DFT results

With PBE0, we obtain for Pd2ZrSn [Fm-3m] a lattice constant a of 6.581 Å. As measured, it has a = 6.561 Å (cubic MnCu2Al-type full Heusler, 300 K, powder XRD).

With r2SCAN+D4, we obtain for orthorhombic YNiC<sub>2</sub> [No. 38] a longitudinal speed of sound of 7.25 km/s, a transverse speed of sound of 4.24 km/s and a Debye temperature of 606 K. As measured, YNiC2 (Cm) has a Debye temperature of 620 K (polycrystal, calorimetric, relaxation calorimetry).